Simulation summary

Ni4B3 [Pnma], -3% biaxial strain in the (001) plane | DFT-r2SCAN | near-Fermi-level density of states (DOS, window half-width ≈ 0.4 eV) 0.321 states/eV per atom | elastic strain energy 21.24 meV per atom | average of the two in-plane principal stresses (tension taken as positive) -14.13 GPa
In2NAs [P-4m2, no. 115] | DFT-PBE | cell volume per atom 22.1 A^3/atom
LiLaAg2 [P4/mmm], +1.6% uniaxial strain along [110], other dimensions held | rSCAN | near-Fermi-level density of states (DOS, window half-width ≈ 0.2 eV) 0.648 states/eV per atom | mean Fermi speed 5.273 10⁵ m/s | elastic strain energy 0.969 meV per atom | uniaxial stress (tension positive) 0.858 GPa
La3NbO7 [Cmcm, no. 63], -3% uniaxial strain along [100] | vdW-DF | calculated energy gap 2.91 eV [expt.: unstrained La3NbO7 (phase not stated): band gap 3.9 eV (powder)]
zinc-blende ZnSe [F-43m], -4.5% biaxial strain in the (001) plane, other dimensions held | HSE06@PBE | calculated lowest direct bandgap 2.493 eV [expt.: unstrained ZnSe (F-43m): band gap 2.58 eV (298 K, direct)]
cubic perovskite lead metastannate | DFT-PBE (remark: doubtful) | calculated energy gap 1.15 eV [expt.: PbSnO3 (Fd-3m): band gap 2.8 eV (powder, UV-vis diffuse reflectance)]
ordered AlAs0.5Sb0.5 [R3m, no. 160] | DFT-PBE | cell volume per atom 26.8 A^3/atom
Fe3CoB2 [Fmm2, no. 42] | DFT-PBE | calculated energy gap 0.00 eV
ScYAl2O6 [P-3m1, no. 164] | DFT-r2SCAN | formation enthalpy -3.58 eV/atom
Pb3Ti2SnO9 [P4mm, no. 99], +2% biaxial strain in the (100) plane | DFT-PBEsol | c-axis lattice parameter 12.68 Å | density 8.224 g cm⁻³ | ⟨dNN⟩ 2.045 Å | shortest Pb–X distance (X in the first shell) 2.493 Å | d_max from Pb to its first coordination shell 3.215 Å | strain perpendicular to the (100) plane -1.565 %
Cd3Se2Te [Cmc21, no. 36], -1.2% uniaxial strain along [100] | DFT-r2SCAN (remark: without LO-TO splitting) | highest optical phonon frequency at Γ 185 1/cm
YMn3Nb3Ge6 [P6mm] | DFT-PBEsol | unit-cell edge length a 5.381 Å | c-axis lattice parameter 8.339 Å | density 7.688 g cm⁻³ | ⟨dNN⟩ 2.560 Å
LiMgPdSn [F-43m, no. 216] | DFT-PBEsol | B0 83 GPa
PtCu4 [R-3m, no. 166], +1.5% biaxial strain in the (0001) plane | DFT-PBEsol | cell volume per atom 12.6 A^3/atom
Ir2Co5Ni [C2/m, no. 12], -1.6% uniaxial strain along [100] | DFT-PBEsol | magnetic moment 1.09 μB per atom
Co2Al [P-3m1] | vdW-DF | near-Fermi-level density of states (DOS, window half-width ≈ 0.2 eV) 1.066 states/eV per atom | spin polarization around the Fermi energy -52.31 % | maximum local spin moment 1.692 Bohr magnetons
Al3As2Sb [P3m1, no. 156], -0.5% biaxial strain in the (0001) plane | DFT-PBEsol (remark: without LO-TO splitting) | highest optical phonon frequency at Γ 375 1/cm
In3Al4P3As4 [R3m, no. 160] | PET-OMAD-S+D3(BJ) (machine-learned potential) | polycrystalline shear modulus in the Voigt-Reuss-Hill approximation 32.44 GPa | Hill Young's modulus EH 84.44 GPa | second-order elastic constant C11 120.3 GPa | second-order elastic constant C12 49.33 GPa | second-order elastic constant C13 41.38 GPa | second-order elastic constant C33 133.5 GPa
Pt3RuGe2Si2 [Pm, no. 6] | DFT-PBE | cell volume per atom 15.8 A^3/atom
Ni2ZnGe [Fm-3m] | PET-OMat-S (machine-learned potential) | B0 146 GPa
La3SmCr4O12 [Pm] | PBE+U (remark: 4f levels left out) | calculated k-mesh bandgap (can be wider than the actual bandgap, values under 0.1 eV given as 0) 3.06 eV
MgSc2HfO6 [P-3m1, no. 164] | DFT-r2SCAN | density 5.309 g cm⁻³ | ⟨dNN⟩ 2.028 Å | unit-cell edge length a 3.435 Å | c-axis lattice parameter 11.90 Å | d_avg (Sc site to first-shell neighbours) 1.889 Å
NbTi3Si2Ge2 [Pmmm, no. 47] | DFT-PBEsol | near-Fermi-level density of states (DOS, window half-width ≈ 0.2 eV) 0.612 states/eV per atom
InSc3N4 [Cmmm] | PBE0 | calculated lowest direct bandgap 2.578 eV
ordered EuSe0.5Te0.5 [P4/mmm, no. 123] | PET-OMat-S (machine-learned potential) | polycrystalline shear modulus in the Voigt-Reuss-Hill approximation 25.89 GPa | Hill Young's modulus EH 63.10 GPa | second-order elastic constant C11 70.26 GPa | second-order elastic constant C12 34.18 GPa | second-order elastic constant C13 7.61 GPa | second-order elastic constant C33 97.30 GPa
SnCl4 (tin tetrachloride) [P2/c, no. 13], +0.8% biaxial strain in the (001) plane | PBE+D3(BJ) | average electron effective mass 0.78 m0
RuAl2 [I4/mmm, no. 139], -0.5% biaxial strain in the (001) plane | MACE-MPA-0 (machine-learned potential) (remark: without LO-TO splitting) | highest optical phonon frequency at Γ 422 1/cm
ordered Sn0.25Si0.75 [P3m1, no. 156] | PET-MAD-S 1.6 (machine-learned potential) | formation enthalpy 0.15 eV/atom
cubic HfO2 [Fm-3m] | PET-OMat-S (machine-learned potential) | cell volume per atom 10.9 A^3/atom [expt.: volume 11.15 Å³/atom (diffraction)]
Cr2Tl [I4/mmm, no. 139], +3% biaxial strain in the (001) plane | DFT-PBEsol | cell volume per atom 14.9 A^3/atom
Ga3AlO6 [R3], +1.6% biaxial strain in the (0001) plane | DFT-r2SCAN | unit-cell edge length a 5.009 Å | c-axis lattice parameter 13.18 Å | density 5.774 g cm⁻³ | ⟨dNN⟩ 1.920 Å | shortest Ga–X distance (X in the first shell) 1.933 Å | d_max from Ga to its first coordination shell 2.104 Å
ordered In0.8Ga0.2P [Cm, no. 8], +3% biaxial strain in the (010) plane, other dimensions held | DFT (LDA) | elastic strain energy 21.79 meV per atom | average of the two in-plane principal stresses (tension taken as positive) 4.660 GPa